Simulation summary

1. Mg2HfO4 in Fd-3m, cubic: r²SCAN+U ΔHf -3.33 eV/atom
2. Ti2MoSi6 in C222, orthorhombic, compare: mixture: RPBE V0 (RPBE) 14.15 Å³ per atom, formation energy computed using the RPBE functional -0.504 eV/atom
3. Cu2MgO4 in I41/a, tetragonal: LDA ΔHf -1.40 eV/atom
4. Gd2O2(SO4) in C2/c, monoclinic: r²SCAN atomic volume 12.2 Å³ per atom
5. thallium bismuth ditelluride (TlBiTe2) in P63/mmc, hexagonal: HSE06 computed band gap 0.94 eV
6. orthorhombic LuGaO3: HSE06 computed band gap 5.72 eV
7. gamma-lithium metaborate, temperature: 1600: PET-MAD, by classical dynamics at 300 K linear expansion coefficient α at 300 K from uMLIP molecular dynamics 13.7 ×10⁻⁶ K⁻¹
8. Be4CN4 in Cmcm: PBE mass density 2.97 g/cm^3, formation energy ΔEcp relative to the most competing phases 208 meV atom⁻¹, atomisation energy per atom 5.45 eV/atom
9. Ti3Co2H2 in I4/mmm, tetragonal: r²SCAN mass density 5.87 g/cm^3, formation energy ΔEcp relative to the most competing phases 34 meV atom⁻¹, atomisation energy per atom 4.46 eV/atom, DOS at the Fermi level 0.48 per eV per atom
10. Mn3AuN in Pm-3m, cubic: r²SCAN bulk elastic modulus 152 GPa
11. Na5FeO3 in Cmc21: r²SCAN atomic volume 15.0 Å³ per atom
12. CaNiSb in Pnma: r²SCAN atomic volume 20.6 Å³ per atom
13. beta-chromium orthophosphate in Cmcm, orthorhombic: r²SCAN+U ΔHf -2.47 eV/atom
14. Co2PdPt2 in P4/mmm, tetragonal: r²SCAN atomic volume 13.7 Å³ per atom
15. Li3PO2F4 in Ama2, orthorhombic, compare: mixture: RPBE against the same mixture E_RPBE(compound) − E_RPBE(competing-phase mixture) -11 meV atom⁻¹
16. copper dichloride (CuCl2) in Pnnm, orthorhombic: r²SCAN+rVV10 (remark: the magnetic order is undecided) largest local moment 0.58 μ_B; vs observed: CuCl2 (C2/m): ordered moment 0.5 μB (for Cu, at 2 K, by neutron diffraction, on a powder)
17. CoNiAlSi in P21, monoclinic: r²SCAN bulk elastic modulus 204 GPa
18. Ni4GaSi in Pmn21, orthorhombic: r²SCAN mass density 8.36 g/cm^3, formation energy ΔEcp relative to the most competing phases -2 meV atom⁻¹, atomisation energy per atom 4.79 eV/atom, DOS at the Fermi level 0.32 per eV per atom
19. nickel cyanamide (NiCN2) in R-3m, rhombohedral: r²SCAN+rVV10 bulk elastic modulus 141 GPa
20. LiCrVO3 in C2/m, monoclinic: r²SCAN+U atomic volume 9.1 Å³ per atom
21. Rb2CrO4 in P-3m1: r²SCAN net magnetic moment μ 0.00 μB/atom
22. Ba4BiO2Br in P4mm, tetragonal: r²SCANh net magnetic moment μ 0.00 μB/atom
23. Hf3Zr2NiSn3 in P63/mcm, hexagonal: r²SCAN mass density 10.16 g/cm^3, formation energy ΔEcp relative to the most competing phases 40 meV atom⁻¹, atomisation energy per atom 5.51 eV/atom, DOS at the Fermi level 0.81 per eV per atom
24. MnRh3Si2 in P21/m, monoclinic: r²SCAN largest local moment 3.95 μ_B, magnetisation μ0M 0.00 T, absolute spin polarisation at the Fermi level 0.0 %, energy change from FM to the most stable non-FM ordering -37 meV per magnetic atom